{"formula": "HfSiO4", "sg": "P-4m2", "xc": "SevenNet-l3i5 (machine-learned potential)", "ΔE_f [eV per atom]": -2.6, "experimental value": "HfSiO4 (I41/amd): formation enthalpy = -2050 kJ/mol, or -3.542 eV/atom (powder, 298 K, drop solution calorimetry)"}
{"formula": "Na2BiSbO6", "sg": "R3", "xc": "PBEsol", "ΔE_f [eV per atom]": -1.4}